Calculated properties

| compound | symmetry | system | method | remark | result | measured |
|---|---|---|---|---|---|---|
| orthorhombic AlAsO4 | C2221, orthorhombic | - | SevenNet-l3i5+D3(BJ) (machine-learned potential) | - | bulk modulus B_0 16 GPa | AlAsO4 (low-quartz type, P3121): bulk modulus 36 GPa (single crystal, single-crystal X-ray diffraction in diamond-anvil cell) |
| trigonal TiCuAgF8 | P3m1, trigonal | under 12 GPa | BEEF-vdW | doubtful | electronic DOS in a window of about ±0.4 eV centered on the Fermi energy 0.519 states/eV per atom; maximum atom-resolved spin moment 0.248 Bohr magnetons | - |